{"formula": "Zn2SeTe", "sg": "Pmn21, orthorhombic", "case": "(100)-oriented surface, 8.3 Å slab", "xc": "PBE", "ionization energy [eV]": 5.4}
{"formula": "EuTe", "sg": "Fm-3m, cubic", "case": "(001)-oriented surface, 6.4 Å slab", "xc": "PBEsol", "mean distance to the nearest neighbour [Å]": 3.171, "distance between the film's outermost nuclei [Å]": 3.465, "shortest distance between two atoms [Å]": 3.171}
{"formula": "Pd3P2S8", "sg": "P-3m1, trigonal", "case": "two-dimensional structure, thickness of 2 layers", "xc": "PBE+D3(BJ)", "electron affinity [eV]": 4.7}
{"formula": "Ni2GeSi", "sg": "Pmm2, orthorhombic", "case": "(110)-oriented surface, 6.9 Å slab", "xc": "PBEsol", "work function [eV]": 4.7}
{"formula": "Nb4AlTe8", "sg": "F-43m, cubic", "case": "(001)-oriented surface, 11.2 Å slab", "xc": "SevenNet-0 (machine-learned potential)", "surface energy [J/m²]": 0.2}
{"formula": "Si4H", "case": "sheet, with F for the outermost H", "xc": "HSE06@PBE", "electron affinity [eV]": 5.4}
{"formula": "Ta2Nb3WC6", "sg": "C2/m", "case": "(100) surface, 9.4 Å film", "xc": "r2SCAN", "density of states within about 0.2 eV of the Fermi level [states/eV per atom]": 0.346}
{"formula": "MgZn3O4", "sg": "P3m1", "experiment": "Mg0.25Zn0.75O (alloy, wurtzite, P63mc): band gap = 3.8 eV (film, 300 K, optical absorption)", "xc": "PBE+D3(BJ)", "calculated band gap [eV]": 1.4}
{"formula": "K8LiAlP4", "sg": "C2/m, monoclinic", "xc": "PBE", "formation energy [eV per atom]": -0.3}
{"formula": "LuTaO4", "sg": "P2/c, monoclinic", "case": "substitutional Hf impurity at the Ta site (Hf_Ta), substitution level 1/4", "xc": "PBE", "remark": "doubtful", "substitution energy [eV]": 1.0}
{"formula": "Ga2SeS", "sg": "P-6m2, hexagonal", "xc": "rev-vdW-DF2", "lattice constant a [Å]": 3.696, "lattice constant c [Å]": 15.81}
{"formula": "zinc-blende ZnSe", "sg": "F-43m", "case": "(110) surface, 8.1 Å film", "experiment": "electron affinity = 4.12 eV ((110) face, photoemission ionisation energy minus band gap)", "xc": "HSE06", "electron affinity [eV]": 3.5}